Task: estimate the PBE result for NPb3Sb [Pm-3m, no. 221].
Answer: average volume per atom 27 Å³/atom

Q: What does PBE give for Ca2Nb2O12SrZr2 [R-3m, no. 166]?
A: The average electron effective mass is 0.55 m_0.

Q: What does LDA give for L10 MnPd [P4/mmm, no. 123] (remark: not the ground state)?
A: The total magnetic moment per atom is 2.2 μB/atom.

Q: What does r2SCAN give for Ga3P2Sb [P2/m]?
A: The average of the 6 shortest interatomic distances from the P site is 2.635 Å.

Q: What does vdW-DF-cx give for MoS4Ta [P-6m2, no. 187] ((0001) plane strained biaxially by +2.4%)?
A: The mean density of states in a window of roughly ±0.2 eV centred on EF is 0.406 states/eV per atom.

Task: estimate the HSE06 result for HfO6Pb2Zr [Cm, no. 8].
Answer: calculated direct band gap 4.131 eV

Q: What does PBE0@PBE give for AsHgInS3 [Cc, no. 9]?
A: The calculated direct band gap is 2.176 eV.

Task: estimate the PET-MAD-S 1.6 (machine-learned potential) result for AsBPSb [R3m, no. 160] (remark: without LO-TO splitting).
Answer: maximum zone-center phonon frequency (no LO-TO splitting) 798 cm-1

Task: estimate the PBEsol result for CsCl-type LuMg.
Answer: mean density of states in a window of roughly ±0.2 eV centred on EF 1.108 states/eV per atom and mean Fermi velocity ⟨vF⟩ 3.641 10⁵ m/s

Task: estimate the HSE03 result for In8SSeTe6 [Cmm2, no. 35] (P = 2 GPa) (remark: doubtful: the step to a band edge, which was taken from another method's bands, may not hold here).
Answer: calculated band gap 0.0 eV

Task: estimate the PW91 result for yttrium orthoniobate [P-421m, no. 113].
Answer: average electron effective mass 1.36 m_0

Q: What does MACE-MPA-0 (machine-learned potential) give for Al2AsB4N5 [P3m1, no. 156] (remark: doubtful: it includes the strain energy of another functional's geometry)?
A: The formation energy per atom is -0.7 eV per atom.

In experiments on GaAs (F-43m), the formation enthalpy is -71 kJ/mol (298 K).
Q: What does PBE give for zinc blende gallium monoarsenide?
A: The formation energy per atom is -0.4 eV per atom.

Q: What does SevenNet-0 (machine-learned potential) give for ScNbC2 [R-3m] (+0.5% biaxial strain in the (0001) plane)?
A: The average volume per atom is 12 Å³/atom.

Q: What does PBEsol give for barium nitridoborate [P212121, no. 19] ((001) plane strained biaxially by +2.4%) (remark: doubtful)?
A: The hole effective mass mh* harmonically averaged over directions is 4.801 m_0 and the total energy per atom referenced to zero strain is 5.883 meV atom⁻¹.

Q: What does RPBE+D3 give for a nanosheet of BiCl4Li?
A: The average electron effective mass is 0.54 m_0.

Q: What does PBEsol give for MnSe2Zn [P3m1, no. 156]?
A: The largest local magnetic moment (spin contribution) is 4.279 Bohr magnetons.

Task: estimate the r2SCAN result for Au3CuSn4 [C2/m, no. 12] ((001) plane strained biaxially by +2%).
Answer: unit-cell edge length a 13.42 Å, lattice parameter b 4.424 Å, length of lattice vector c 7.367 Å, calculated density 10.52 g cm⁻³, avg. NN distance rNN 2.734 Å and smallest first-neighbour distance of gold 2.638 Å

Task: estimate the r2SCAN result for AlGaInN3 [Cm, no. 8] (Cm atomic arrangement with 71% mixed pairs).
Answer: calculated band gap 1.7 eV

Q: What does RPBE give for BaHfS3 [P4mm]?
A: The calculated band gap is 0.6 eV.

Q: What does PET-OMAD-S (machine-learned potential) give for InBP2 [R3m] (at 4.5 GPa)?
A: The average volume per atom is 17 Å³/atom.

Task: estimate the CHGNet 0.3.0 (machine-learned potential) result for HfO8Si2W [Pm, no. 6].
Answer: modulus of rigidity (Hill average) 78.09 GPa, Young's modulus (Voigt–Reuss–Hill average) 209.1 GPa, polycrystalline Poisson's ratio ν (Hill average) 0.339, longitudinal sound velocity vl (polycrystalline) 6.570 km/s, polycrystalline transverse sound velocity 3.242 km/s and Debye characteristic temperature from elastic data 500.0 K

Experimentally, CsPbCl3 (cubic perovskite, Pm-3m) has a density of 4.168 g/cm³ (323 K, X-ray density).
Task: estimate the PBE result for caesium lead chloride [I4/mcm, no. 140].
Answer: calculated density 4.041 g cm⁻³, avg. NN distance rNN 3.035 Å, unit-cell edge length a 7.959 Å, length of lattice vector c 11.59 Å and minimum nearest-neighbour distance for Pb 2.891 Å

Q: What does Tersoff (force field) give for α-quartz silicon(IV) oxide ((0001) plane strained biaxially by +1%)?
A: The total energy per atom referenced to zero strain is 0.894 meV atom⁻¹ and the mean in-plane normal stress in the tension-positive convention is 1.053 GPa.

Task: estimate the LDA result for B8LaThW2 [Amm2, no. 38] ((001) plane strained biaxially by -0.75%).
Answer: mean density of states in a window of roughly ±0.4 eV centred on EF 0.242 states/eV per atom

Q: What does LAK give for AlAsGaSb [R3m, no. 160] (uniaxially strained by +0.5% along [0001])?
A: The calculated direct band gap is 1.106 eV.

Task: estimate the PBE result for LaO7ScSi2 [C2, no. 5] (P = 8 GPa).
Answer: average electron effective mass 2.34 m_0

Task: estimate the LDA result for GeIr2Si [Pmn21, no. 31].
Answer: mean density of states in a window of roughly ±0.2 eV centred on EF 0.513 states/eV per atom

Q: What does PBEsol give for a nanosheet of Al2SSe?
A: The unit-cell edge length a is 3.628 Å, the avg. NN distance rNN is 2.380 Å, the separation of the outermost nuclei along the surface normal is 4.831 Å, the smallest first-neighbour distance of selenium is 2.423 Å and the distance from Se to its farthest first-shell neighbor is 2.423 Å.

In the lab, unstrained WSe2 (P63/mmc) shows a highest zone-centre phonon of 310 cm⁻¹ (resonant Raman scattering).
Task: estimate the GFN1-xTB (tight binding) result for 2H-tungsten(IV) selenide [P63/mmc, no. 194] (uniaxially strained by +0.8% along [1-100]) (remark: without LO-TO splitting).
Answer: maximum zone-center phonon frequency (no LO-TO splitting) 309 cm-1

Q: What does PBE give for TiNb5C3N3 [Cm] (-0.8% biaxial strain in the (010) plane)?
A: The distance from Nb to its farthest first-shell neighbor is 2.273 Å and the (010) out-of-plane strain is 0.527 %.

Q: What does PET-OMat-S (machine-learned potential) give for MgCdSn2P4 [I-4]?
A: The softest optical mode frequency at q = 0 (negative if unstable) is 70.82 cm-1.